Calculated properties

cobalt aluminum silicide (Co5AlSi4) (space group P4/mmm, #123) by r²SCAN → density 6.759 g/cm³, mean distance to the nearest neighbour 2.369 Å, lattice constant a 2.772 Å, lattice constant c 13.88 Å, mean distance from the Co site to its first shell of neighbours 2.527 Å
Mo2Ir3Co3 (space group Pm) by BEEF-vdW (remark: doubtful: it includes the strain energy of another functional's geometry) → formation energy -0.17 eV per atom
Ta3SiC (space group Cmcm) by GGA-PBEsol → volume 14.0 Å³ per atom
yttrium nickel aluminum germanide (Y2NiAl4Ge2) (space group I4/mmm, #139), -3.6% biaxial strain in the (110) plane by r²SCAN → density of states within about 0.2 eV of the Fermi level 0.325 states/eV per atom, energy relative to the unstrained cell 38.19 meV/atom, mean in-plane stress, positive in tension -9.863 GPa
SrMgSCl2 (space group P2/m, #10) by rev-vdW-DF2 → mean electron effective mass 0.32 electron masses
manganese cobalt indium nitride (Mn2CoInN) (space group P4/mmm, #123) by GGA-PBEsol → density of states within about 0.2 eV of the Fermi level 0.917 states/eV per atom, spin polarisation near the Fermi level -18.45 %, largest spin moment on one atom 1.581 μB
PdNi4Ag intermetallic (space group F-43m, #216), on the lattice of PdCu4Ag by r²SCAN → mean distance to the nearest neighbour 2.536 Å, mean distance from the Ni site to its 6 nearest neighbours 2.405 Å
strontium chromium oxide (SrCrO2) (space group P4/mmm, #123) by optB88-vdW (remark: not the ground state) → volume 13.7 Å³ per atom
strontium ruthenium sulfide (Sr2RuS4) (space group I4/mmm, #139), at 4 GPa by DFT-LDA → density of states within about 0.2 eV of the Fermi level 0.659 states/eV per atom
Ba2GeTe4 (space group P21/m, #11) by r²SCAN → formation energy -1.24 eV per atom
ruthenium boride (Ru2B3) (space group P63/mmc, #194), at 5 GPa by GGA-PBEsol → volume 9.1 Å³ per atom [measured: Ru2B3 (P63/mmc) at ambient pressure: volume = 9.36 Å³/atom (diffraction)]
Ti2MoCN2 (space group I4mm, #107), at 8 GPa by r²SCAN → density of states within about 0.4 eV of the Fermi level 0.411 states/eV per atom
hafnium sulfide (HfS5) (space group Cmcm, #63) by rev-vdW-DF2 → volume 21.8 Å³ per atom
Hf2VSSe5 (space group P3m1, #156) by MS2 → density of states within about 0.2 eV of the Fermi level 0.259 states/eV per atom, spin polarisation near the Fermi level 64.29 %, largest spin moment on one atom 1.452 μB
yttrium scandium selenide (YScSe) (space group P4/nmm, #129), -1.6% biaxial strain in the (001) plane by GGA-PBEsol → density of states within about 0.2 eV of the Fermi level 0.773 states/eV per atom, energy relative to the unstrained cell 6.263 meV/atom, mean in-plane stress, positive in tension -3.027 GPa
LaCN2F (space group Cmcm, #63) by SevenNet-0 (machine-learned potential) → shear modulus (Hill average) 34.58 GPa, Young's modulus (Hill average) 92.44 GPa, Poisson's ratio (Hill average) 0.337, longitudinal speed of sound in a polycrystal 5.364 km/s, transverse speed of sound in a polycrystal 2.662 km/s, elastic Debye temperature 373.8 K